crystal  symmetry  case  functional  average volume per atom [Å3/atom]  experiment
monoclinic Na3GaP2O8  C2/m, monoclinic  -  MACE-MPA-0 (machine-learned potential)  11.6  Na3GaP2O8 (P-1): volume 12.20 Å³/atom (293 K, diffraction)
orthorhombic PbSi3  Fmm2, orthorhombic  -  DFT (PBEsol)  25.6  -
orthorhombic MgIn3  Fmmm, orthorhombic  -  DFT (PBEsol)  23.9  -
tetragonal Pt2Cu2InSn  I4mm, tetragonal  -  r2SCAN meta-GGA  16.7  -
zinc-blende HgSe  F-43m  -  PET-OMAD-S (machine-learned potential)  28.8  volume 27.98 Å³/atom (diffraction)
monoclinic Cu2MgSnS2Se2  C2, monoclinic  -  r2SCAN meta-GGA  22.2  -
Sn2Bi2Te2S3  Cm  -  N12  31.0  -
tetragonal Ta2V2WCr  P4mm, tetragonal  -  DFT-LDA  14.3  -
tetragonal SrAg2PbS4  I-42m, tetragonal  +0.75% uniaxial strain along [100]  r2SCAN meta-GGA  23.8  -
Y3GaN  Pm-3m  -  optB86b-vdW  21.0  -
InAl3P4  Cm  -  PBE0+SOC  21.6  -
trigonal Ga2NP  P3m1, trigonal  -  HSE06 hybrid DFT  15.6  -
Hf2Zr2CN3  Cmmm  -  r²SCAN+SOC  12.1  -
tetragonal WRu3Al2  P4/mmm, tetragonal  -2% biaxial strain in the (100) plane  PET-OMat-S (machine-learned potential)  13.8  -
Pt2CuAl  Fm-3m  -  PET-OMAD-S (machine-learned potential)  13.6  -
tetragonal CdHgC4N4S4  I-4, tetragonal  -  DFT (PBEsol)  21.4  -